| crystal | symmetry | system | method | remark | result | expt. |
|---|---|---|---|---|---|---|
| SnSeTe | R3m | - | rev-vdW-DF2 | - | heat of formation -0.08 eV atom⁻¹ | - |
| ordered CdSe0.2Te0.8 | R3m | biaxially strained by -0.8% in the (0001) plane | DFT (PBEsol) | - | average volume per atom 32.7 Å3/atom | - |
| CdZnCl4 | - | sheet, +3.6% biaxial strain in its plane | DFT (PBEsol) | - | me* 0.45 mₑ | - |
| ordered Ga0.75Al0.25As | Pmm2 | - | PET-OMAD-S (machine-learned potential) | - | average volume per atom 22.8 Å3/atom | - |
| SrMnSbF | P4/nmm | +3% uniaxial strain along [001] | TPSS | - | net spin moment 0.00 μ_B/atom | - |
| ZrOS | P213 | - | DFT (PBEsol) | - | C44 57.54 GPa; Poisson's ratio (Voigt–Reuss–Hill average) 0.332; aggregate compressional wave velocity VP 6.551 km s⁻¹; shear sound speed (polycrystalline) 3.289 km s⁻¹; Debye temperature derived from elastic moduli 442.6 K | - |
| CrSBr | Pmmn | under uniaxial strain of +1.6% in the [001] direction | DFT-LDA | - | net spin moment 1.00 μ_B/atom | unstrained CrSBr (orthorhombic layered van der Waals, Pmmn): saturation moment per atom = 0.9167 μB (single crystal, in a saturating field, magnetization) |
| ZnGeO3 | Pnma | - | PBEsol+U | doubtful: it includes the strain energy of another functional's geometry | total energy with respect to the R3c structure 16.72 meV per atom | - |
| YScN2 | I41/amd | - | PET-OMat-S (machine-learned potential) | - | lowest optical phonon frequency at Γ (imaginary shown as negative) -42.44 cm^-1 | - |
| Mg14AlCd | P-6m2 | - | optB88-vdW | - | near-Fermi-level density of states (DOS, window half-width ≈ 0.4 eV) 0.374 states/eV per atom | - |
| SnSi2CGe2 | P3m1 | - | DFT-LDA | - | heat of formation 0.34 eV atom⁻¹ | - |
| ordered BeSe0.75S0.25 | P-43m | biaxially strained by -2% in the (111) plane | GFN1-xTB (tight binding) | - | average volume per atom 15.8 Å3/atom | - |